* alpha-SnSe [Pnma]: HSE06+D3 bulk modulus B 42 GPa; vs experiment: bulk modulus 31 GPa (isothermal)
* Ti5Ge3 [P63/mcm]: MS2 total magnetic moment per atom 0.00 μB/atom
* LaCu2 [P6/mmm]: HSE06+D3 mean atomic volume 19.5 Å³ per atom; vs experiment: volume 20.76 Å³/atom (diffraction)
* hcp Gd: vdW-DF2 (remark: in its own antiferromagnetic order) total magnetic moment per atom 0.00 μB/atom; vs experiment: saturation moment per atom 7.63 μB (low-temperature saturation magnetization)
* FeSiO3 [Pbca]: r2SCANh, Reuss's bound, as under hydrostatic pressure bulk modulus B 89 GPa; vs experiment: bulk modulus 101 GPa (295 K, Voigt-Reuss-Hill average of measured elastic constants)
* B1 LaTe: r2SCAN0 length of lattice vector a 6.470 Å; vs experiment: a = 6.429 Å (diffraction)
* Cs2AgF4 [Cmce]: HSE06 theoretical smallest direct band-gap energy E_g,dir 3.35 eV
* delafossite AgGaO₂ [R3̄m]: r2SCAN+rVV10 length of lattice vector a 2.971 Å, unit cell dimension c 18.587 Å; vs experiment: a = 2.989, c = 18.534 Å (3-layer polytype, powder)
* SrFe₂As₂ [I4/mmm]: AM05 length of lattice vector a 3.921 Å, unit cell dimension c 11.287 Å; vs experiment: a = 3.929, c = 12.317 Å
* Li₂In₂GeS₆ [Cc]: PBE length of lattice vector a 12.400 Å, unit cell dimension b 7.237 Å, unit cell dimension c 12.353 Å; vs experiment: a = 12.165, b = 7.084, c = 12.131 Å (single crystal, 296 K, single-crystal diffraction, on the paper's own axes)
* zircon LuVO₄: HSEsol (remark: the highest of several in any direction) LO phonon frequency at Γ 1012 cm⁻¹
* huntite-type YAl₃(BO₃)₄: PBE0 formation enthalpy -2.97 eV per atom
* CuFeS2 [I-42d]: RPBE theoretical smallest direct band-gap energy E_g,dir 0.40 eV; vs experiment: CuFeS2 (I-42d): smallest direct gap 0.76 eV (film, spectroscopic ellipsometry)
* hashemite (BaCrO₄): optB88-vdW formation enthalpy -2.69 eV per atom; vs experiment: formation enthalpy -1446 kJ/mol
* Tl₂S [R3], based on the r²SCAN-rVV10 crystal structure: GLLB-SC theoretical smallest direct band-gap energy E_g,dir 1.96 eV; vs experiment: band gap 1.12 eV (anti-CdI2-type superstructure, optical absorption)
* beta-Ag₈SnSe₆: r2SCAN+D3 (remark: it relaxed far from the starting structure) length of lattice vector a 7.971 Å, unit cell dimension b 7.763 Å, unit cell dimension c 10.921 Å; vs experiment: a = 7.917, b = 7.822, c = 11.045 Å (diffraction, on the paper's own axes)
* olivine-type Tm₂ZnS₄, structure relaxed at the r²SCAN level: r2SCAN0 (remark: 4f levels left out) theoretical smallest direct band-gap energy E_g,dir 4.32 eV; vs experiment: band gap 3.6 eV (olivine type)
* Pb₇O₄(BO₃)Br₃ [C2/c]: r2SCAN mean atomic volume 21.9 Å³ per atom; vs experiment: volume 21.17 Å³/atom (293 K, diffraction)
* zircon-type YbVO₄: revPBE+D3 local spin moment on Yb 0.84 μ_B
* LaRu₄P₁₂ [Im3̄]: r2SCAN mean atomic volume 15.5 Å³ per atom
* C15 HfZn2 [Fd-3m]: r2SCAN+rVV10 formation enthalpy -0.30 eV per atom
* eitelite Na₂Mg(CO₃)₂: r2SCAN0 bulk modulus B 79 GPa; vs experiment: bulk modulus 71.1 GPa (single crystal, synchrotron single-crystal XRD in a diamond-anvil cell to 13.7 GPa)
* Pb₅Ge₃O₁₁ [P3]: revTPSS theoretical smallest direct band-gap energy E_g,dir 2.60 eV; vs experiment: band gap 3.2 eV (single crystal, approximate)
* o-Fe₇C₃ [Pnma]: revPBE+D3 elastic stiffness c33 453 GPa, elastic stiffness c44 123 GPa, elastic stiffness c66 73.1 GPa